Simulation summary

According to r2SCAN, Al at the Sn position in Si7 Sn1 (P21/m) (25% Al substitution) has a unit cell dimension a of 6.838 Å, a unit-cell edge length b of 3.864 Å, a cell length c of 13.15 Å, an average of the 4 shortest interatomic distances from the doping site of 2.495 Å and a change in average atomic volume of -1.218 %.
At the r2SCAN level, Ga5 Hf1 Ir1 (P4/mmm) shows a unit cell dimension a of 4.220 Å and a cell length c of 6.623 Å.
According to r2SCAN, Ga at the Pt position (next to 8 Al and 4 Pt) in Al2 Mn1 Pt3 (P4/mmm) (on 1 of 12 sublattice sites) has a unit cell dimension a of 2.868 Å, a cell length c of 10.63 Å, an average of the 12 shortest interatomic distances from the doping site of 2.765 Å and a change in average atomic volume of 0.662 %.
According to r2SCAN, Nb3W3Mo2 (Immm) has a unit cell dimension a of 4.523 Å, a unit-cell edge length b of 4.541 Å, a cell length c of 12.83 Å, a ρ of 12.88 g/cm3, an avg. NN distance rNN of 2.766 Å and a separation of the closest pair of atoms of 2.758 Å.
According to r2SCAN, Cd substituting for In (site 1 of 2) in Pt12PdIn3 (P4/mmm) (1 in 6) has a unit cell dimension a of 4.005 Å, a cell length c of 15.87 Å, an average of the 12 shortest interatomic distances from the doping site of 2.837 Å and a change in average atomic volume of -0.131 %.
According to HSE06, a sheet of TaMoReSe6 has a unit cell dimension a of 3.310 Å, a unit-cell edge length b of 17.15 Å and a height difference Δz between the highest and lowest atoms of 3.359 Å.
At the PBEsol level, Cr at the Al position in Al1 B2 (P6/mmm) (6.25% Cr substitution) shows a unit cell dimension a of 2.989 Å, a cell length c of 3.240 Å, an average of the 12 shortest interatomic distances from the doping site of 2.353 Å and a change in average atomic volume of -1.221 %.
At the PBEsol level, Zr at the Mg position in Mg2 O4 V1 (Fd-3m) (on 1 of 8 sublattice sites) shows a unit cell dimension a of 8.426 Å, an average of the 6 shortest interatomic distances from the doping site of 2.088 Å and a change in average atomic volume of 3.574 %.
At the PBEsol level, Ge1 Pt2 (P31m) shows a unit cell dimension a of 6.759 Å and a cell length c of 3.460 Å.
At the HSE06 level, Ge at the Cu position in delafossite YCuO2 (R-3m) (on 1 of 7 sublattice sites) shows a unit cell dimension a of 3.542 Å, a cell length c of 16.95 Å, an average of the 2 shortest interatomic distances from the doping site of 1.871 Å and a change in average atomic volume of 0.206 %.
At the r2SCAN level, As substituting for Si (site 1 of 3) in Ti4Si3Ge (P2/m) (16.7% As) shows a unit cell dimension a of 4.517 Å, a unit-cell edge length b of 3.628 Å, a cell length c of 7.421 Å, an average of the 12 shortest interatomic distances from the doping site of 2.831 Å and a change in average atomic volume of 2.527 %.
According to PBEsol, P at the N position in rock-salt CeN (12.5% P substitution) has a unit cell dimension a of 5.082 Å, an average of the 6 shortest interatomic distances from the doping site of 2.656 Å and a change in average atomic volume of 5.701 %.
According to r2SCAN, Ti at the Ta position in Ni5 Ta1 (Cmmm) (on 1 of 6 sublattice sites) has a unit cell dimension a of 3.586 Å, a unit-cell edge length b of 10.60 Å, a cell length c of 3.606 Å, an average of the 12 shortest interatomic distances from the doping site of 2.527 Å and a change in average atomic volume of -0.581 %.
According to r2SCAN, Ni17 Pt1 Si6 (C2) has a unit cell dimension a of 9.368 Å, a unit-cell edge length b of 8.641 Å and a cell length c of 6.381 Å.
According to r2SCAN, As4 Ga4 In1 Sb1 (Imm2) has a unit cell dimension a of 4.129 Å, a unit-cell edge length b of 4.130 Å and a cell length c of 29.34 Å.
According to r2SCAN, Zn substituting for Al in InGa3Al2N6 (C222) (1 in 4) has a unit cell dimension a of 4.563 Å, a unit-cell edge length b of 13.74 Å, a cell length c of 4.518 Å, an average of the 4 shortest interatomic distances from the doping site of 2.021 Å and a change in average atomic volume of 1.126 %.
At the r2SCAN level, Pt at the Co position (next to 6 Al and 6 Co) in Al5 Co2 Cu5 (P3m1) (16.7% Pt substitution) shows a unit cell dimension a of 2.715 Å, a cell length c of 24.26 Å, an average of the 12 shortest interatomic distances from the doping site of 2.626 Å and a change in average atomic volume of 1.516 %.
According to r2SCAN, SnGe5 (P63mc) has a unit cell dimension a of 4.115 Å and a cell length c of 20.35 Å.
According to r2SCAN, Ge at the P position in Ag3 O4 P1 (R3c) (on 1 of 8 sublattice sites) has a unit cell dimension a of 8.520 Å, a cell length c of 10.43 Å, an average of the 4 shortest interatomic distances from the doping site of 1.765 Å and a change in average atomic volume of -0.009 %.
At the r2SCAN level, Mo at the Ti position in Ga1 Ir4 Ti1 Zn2 (P4/mmm) (on 1 of 4 sublattice sites) shows a unit cell dimension a of 4.268 Å, a cell length c of 6.094 Å, an average of the 8 shortest interatomic distances from the doping site of 2.626 Å and a change in average atomic volume of 0.409 %.
According to PBEsol, Ag1 La3 Se7 Sn1 (P63) has a unit cell dimension a of 10.75 Å and a cell length c of 6.180 Å. Experimentally, Ag1 La3 Se7 Sn1 (P63) has a = 10.805, c = 6.246 Å (hexagonal, single crystal).
At the r2SCAN level, Fe at the Cu position (4-fold site) in Cu7 O12 Sr1 (Im-3) (on 1 of 14 sublattice sites) shows a unit cell dimension a of 7.266 Å, an average of the 4 shortest interatomic distances from the doping site of 1.857 Å and a change in average atomic volume of 0.490 %.
At the HSE06 level, Ge1 O4 Si1 (Cmmm) shows a unit cell dimension a of 6.038 Å, a unit-cell edge length b of 6.107 Å, a cell length c of 2.763 Å, a ρ of 5.369 g/cm3, an avg. NN distance rNN of 1.800 Å and a separation of the closest pair of atoms of 1.788 Å.
At the r2SCAN level, Nb2Ir9Rh (P4/mmm) shows a unit cell dimension a of 3.879 Å and a cell length c of 11.64 Å.
At the r2SCAN level, Al at the Si position in Co3 Si1 (P63/mmc) (on 1 of 6 sublattice sites) shows a unit cell dimension a of 4.918 Å, a cell length c of 4.075 Å, an average of the 12 shortest interatomic distances from the doping site of 2.494 Å and a change in average atomic volume of 5.379 %.
At the r2SCAN level, Ge substituting for Ga in ScGaAl (P-6m2) (1 in 12) shows a unit cell dimension a of 4.346 Å, a cell length c of 3.253 Å, an average of the 3 shortest interatomic distances from the doping site of 2.519 Å and a change in average atomic volume of 0.106 %.
According to HSE06+D3, KC2N5H4O6 (P1) has a unit cell dimension a of 4.649 Å, a unit-cell edge length b of 6.155 Å, a cell length c of 7.808 Å, a ρ of 1.849 g/cm3, an avg. NN distance rNN of 1.252 Å and an average spacing between neighboring layers of 4.938 Å.
According to r2SCAN, Ag1 Cu1 Sb1 (P4/nmm) has a unit cell dimension a of 4.242 Å, a cell length c of 6.282 Å, a ρ of 8.611 g/cm3, an avg. NN distance rNN of 2.731 Å and a separation of the closest pair of atoms of 2.729 Å.
At the PBEsol level, monoclinic NiTi shows a unit cell dimension a of 2.887 Å, a unit-cell edge length b of 3.978 Å, a cell length c of 4.717 Å, a ρ of 6.682 g/cm3, an avg. NN distance rNN of 2.494 Å and a mean interatomic distance between nickel and its 11 nearest neighbouring atoms of 2.595 Å. In the lab, it shows a = 2.884, b = 4.11, c = 4.665 Å (10 K, powder neutron diffraction, on the paper's own axes) and a density of 6.45 g/cm³ (martensite, typical value for wire).
According to r2SCAN, Hg3 Se1 Te2 (Imm2) has a unit cell dimension a of 4.565 Å, a unit-cell edge length b of 13.69 Å, a cell length c of 6.421 Å, a ρ of 7.747 g/cm3, an avg. NN distance rNN of 2.737 Å and a separation of the closest pair of atoms of 2.679 Å.
According to HSE06, Bi at the Sr position (8-fold site) in Ge1 O4 Sr2 (P21/c) (on 1 of 8 sublattice sites) has a unit cell dimension a of 5.917 Å, a unit-cell edge length b of 7.284 Å, a cell length c of 11.17 Å, an average of the 8 shortest interatomic distances from the doping site of 2.737 Å and a change in average atomic volume of 2.917 %.
According to r2SCAN, Hf substituting for Ta in TaCuGa2 (P4/mmm) (1 in 8) has a unit cell dimension a of 3.930 Å, a cell length c of 3.799 Å, an average of the 12 shortest interatomic distances from the doping site of 2.768 Å and a change in average atomic volume of 0.796 %.